strontium nickel tantalum oxide Sr₃NiTa₂O₉ (space group P3̄m1)
functional: PBE+U
atomic volume: 13 Å³/atom

half-Heusler MgAuSn
functional: DFT-PBEsol
near-Fermi-level density of states (DOS, window half-width ≈ 0.2 eV): 0.342 states/eV per atom
mean Fermi velocity ⟨v_F⟩: 10.00 10⁵ m/s

PbSnO₂S (space group P4/mmm)
functional: SevenNet-0 (machine-learned potential)
elastic modulus C44: 26.90 GPa
Poisson's ratio (Hill): 0.270
speed of sound (longitudinal, polycrystalline): 4.657 km/s
transverse elastic wave velocity in the polycrystal: 2.614 km/s
Debye temperature Θ_D from the average sound velocity: 334.2 K

sodium lanthanum titanate (space group I4̄2m), -0.75% uniaxial strain along [001]
functional: DFT-PBEsol
average strain perpendicular to the loading direction: 0.227 %

Zr-Cu-Al compound ZrCuAl₄ (space group Cmme)
functional: PET-MAD-S 1.6 (machine-learned potential)
B_0: 90 GPa

Hg₃S₂Se (space group P3̄m1), on the lattice of Pb3S2Se
functional: DFT-PBE
lowest q = 0 optical phonon frequency ν_opt (minus sign if imaginary): -166.0 cm-1

NaTl-type LiGa
functional: PET-OMAD-S (machine-learned potential)
remark: without LO-TO splitting
maximum zone-center phonon frequency (no LO-TO splitting): 355 cm-1

CuAu-I Al₀.₅Ga₀.₅As, +0.5% uniaxial strain along [100]
functional: DFT-r2SCAN
energy difference ΔE with respect to the unstrained lattice: 0.211 meV atom⁻¹
uniaxial stress (+ tensile, − compressive): 0.593 GPa

In5AlP6 (space group Cm)
functional: DFT-PBE
atomic volume: 25 Å³/atom

PbSiP2 (space group R3m), -1.6% biaxial strain in the (0001) plane
functional: PET-MAD-S 1.6+D3(BJ) (machine-learned potential)
atomic volume: 26 Å³/atom

aluminum tantalum bismuth oxide Al₂TaBiO₈ (space group P2)
functional: r²SCAN+rVV10
remark: doubtful: it includes the strain energy of another functional's geometry
formation enthalpy: -2.6 eV per atom

TaNb3S8 (space group P2/m)
functional: vdW-DF-C09
near-Fermi-level density of states (DOS, window half-width ≈ 0.4 eV): 0.484 states/eV per atom

Nb4V2C3 (space group C2/m)
functional: PET-OMAD-S (machine-learned potential)
formation enthalpy: -0.5 eV per atom

zirconium tantalum carbide ZrTa₄C₅ (space group R3̄m), at 15 GPa
functional: DFT-PBE
near-Fermi-level density of states (DOS, window half-width ≈ 0.2 eV): 0.268 states/eV per atom

Fe2Se3O9 (space group P63/m), +1.5% uniaxial strain along [0001]
functional: LDA+U
remark: not the ground state
maximum local spin moment: 4.105 μ_B

Li3Al2Bi2 (space group C2/m), +1% biaxial strain in the (010) plane
functional: DFT-PBEsol
cell length a: 16.83 Å
b-axis lattice constant: 4.506 Å
c: 4.407 Å
mass density: 5.032 g/cm3
mean nearest-neighbour (NN) spacing: 2.822 Å
shortest Bi–neighbor distance in the first coordination shell: 2.791 Å

Cr3Si (space group Pm-3n), -2.4% biaxial strain in the (111) plane
functional: DFT-PBE
near-Fermi-level density of states (DOS, window half-width ≈ 0.2 eV): 0.690 states/eV per atom
energy difference ΔE with respect to the unstrained lattice: 22.50 meV atom⁻¹
average in-plane normal stress (+ tensile, − compressive): -12.82 GPa

tantalum diselenide, 2D form, -2% biaxial strain in its plane
functional: PET-OMat-S (machine-learned potential)
energy difference ΔE with respect to the unstrained lattice: 11.30 meV atom⁻¹
mean in-plane 2D stress (positive = tensile): -2.550 N/m

Ta-Al compound Ta₃Al₅ (space group Pmmm), +2.4% biaxial strain in the (010) plane
functional: MACE-MPA-0 (machine-learned potential)
energy difference ΔE with respect to the unstrained lattice: 11.33 meV atom⁻¹
average in-plane normal stress (+ tensile, − compressive): 4.417 GPa

W2GeSi3 (space group Cm), -1% uniaxial strain along [001]
functional: DFT-r2SCAN
atomic volume: 14 Å³/atom

Sc2InAl2N5 (space group R-3m), -1.2% biaxial strain in the (11-20) plane
functional: PET-MAD-S 1.6 (machine-learned potential)
atomic volume: 10 Å³/atom

rhombohedral KNbO3 (space group R3m)
functional: DFT-PBEsol
atomic volume: 13 Å³/atom
experiment: KNbO3 (P4mm): volume = 12.98 Å³/atom (diffraction)

WReS3Te (space group P3m1)
functional: r²SCAN+rVV10
near-Fermi-level density of states (DOS, window half-width ≈ 0.2 eV): 0.315 states/eV per atom
spin polarisation of the electronic states near the Fermi level: 46.71 %
maximum local spin moment: 0.593 μ_B

ordered Ge₀.₁Si₀.₉ (space group I4̄), on the lattice of SnSi9
functional: DFT-PBE
remark: without LO-TO splitting
maximum zone-center phonon frequency (no LO-TO splitting): 472 cm-1

Ag2O (space group Fm-3m)
functional: DFT-PBE
atomic volume: 16 Å³/atom
experiment: Ag2O (Pn-3m): volume = 17.98 Å³/atom (diffraction)

diplatinum silicide (space group P6̄2m), +2.4% biaxial strain in the (0001) plane
functional: PW91
near-Fermi-level density of states (DOS, window half-width ≈ 0.2 eV): 0.201 states/eV per atom
energy difference ΔE with respect to the unstrained lattice: 8.501 meV atom⁻¹
average in-plane normal stress (+ tensile, − compressive): 3.953 GPa

KCoO4 (space group I41/a), on the lattice of KRuO4
functional: DFT-PBE
calculated band-gap energy: 0.5 eV

Ga₄TeSe₂S (space group P3m1)
functional: PBE+D3(BJ)
direction-averaged hole mass m_h (harmonic mean): 0.262 mₑ

delta′-NbN (space group P63/mmc)
functional: DFT-PBE
formation enthalpy: -1.2 eV per atom
experiment: NbN (phase not stated): formation enthalpy = -237.7 kJ/mol (298 K)

Sc₂SeTe₂, 2D form, +1.2% uniaxial strain in its plane, at right angles to a shortest lattice vector
functional: GLLB-SC
remark: doubtful
average electron effective mass: 0.49 mₑ

Sr₂YSbO₆ (space group Fm3̄m)
functional: WC
average electron effective mass: 0.36 mₑ

yttrium gallium nitride YGaN₂ (space group P3m1)
functional: DFT-HSE06
calculated minimum direct band gap: 2.522 eV